tetragonal Bi1 Ca1 F1 Zn1 (space group P4/nmm) by PET-MAD-S 1.6 (machine-learned potential) (remark: doubtful: the cell is unstable against strain in DFT) -> second-order elastic constant C44 0.37 GPa, Voigt-Reuss-Hill Poisson ratio ν_VRH 0.427
orthorhombic Ba2 O6 Ti1 Zr1 (space group Pmm2), started as Pmm2 by PW91 -> calculated energy gap 2.3 eV [lab value: Ba2 O6 Ti1 Zr1 (alloy, Pm-3m): band gap = 3.3 eV (diffuse reflectance)]
indium(II) sulfide, free-standing 2D crystal by r²SCAN -> IP 6.6 eV
tetragonal Ge1 Hf1 O8 Zr2 (space group P-4m2) by MACE-MPA-0 (machine-learned potential) -> V/N 11 Å³/atom
hexagonal close-packed ruthenium metal, -0.5% biaxial strain in the (0001) plane by PBEsol -> unit-cell parameter a 2.675 angstrom, lattice constant c 4.261 angstrom, theoretical density 12.72 g/cc, mean nearest-neighbour distance 2.631 angstrom, smallest first-neighbour distance of ruthenium 2.631 angstrom, distance from Ru to its farthest first-shell neighbor 2.675 angstrom [lab value: unstrained Ru (P63/mmc): a = 2.704, c = 4.281 Å (293 K); unstrained Ru (hcp, P63/mmc): density = 12.41 g/cm³ (298 K)]
rhombohedral Ag1 Bi1 O2 (space group R-3m) by PBEsol -> V/N 18 Å³/atom
orthorhombic Nb1 O4 Ti1 (space group Cmmm), +2.25% shear strain between [010] and [001] by PET-MAD-S 1.6 (machine-learned potential) -> energy relative to the unstrained structure 1.825 meV/atom, shearing stress (τ) 2.396 GPa
orthorhombic Ge1 O4 Sn1 (space group Pmn2_1), +1.5% uniaxial strain along [100] by GW (G0W0 from PBE) -> calculated minimum vertical band gap 1.900 eV
MoSi2-type Au2Al (space group I4/mmm) by EAM (force field) -> V/N 17 Å³/atom
hexagonal Mo1 S4 W1 (space group P-6m2) by PBE+D3(BJ) -> V/N 17 Å³/atom
monoclinic elemental silicon (space group C2/m) by GFN1-xTB (tight binding) -> V/N 23 Å³/atom [lab value: Si (Fd-3m): volume = 20.02 Å³/atom (diffraction)]
wurtzite indium(III) arsenide, at 1 GPa by GFN1-xTB (tight binding) -> V/N 28 Å³/atom [lab value: InAs (F-43m) at ambient pressure: volume = 27.79 Å³/atom (diffraction)]
monoclinic dichromium pentafluoride (space group C2/c), -2.25% uniaxial strain along [010] by PBE -> net magnetization 1.0 μB/atom
tetragonal C1 Cd2 Co6 N1 (space group P4/mmm) by PW91 -> calculated energy gap 0.0 eV
fcc niobium metal by GFN1-xTB (tight binding) (remark: doubtful: the cell is unstable against strain in DFT) -> second-order elastic constant C11 31.99 GPa, second-order elastic constant C12 114.8 GPa, second-order elastic constant C44 -31.91 GPa
cubic Mg4 O8 Pb1 Si1 (space group F-43m), +3% biaxial strain in the (111) plane by PBEsol -> calculated minimum vertical band gap 1.413 eV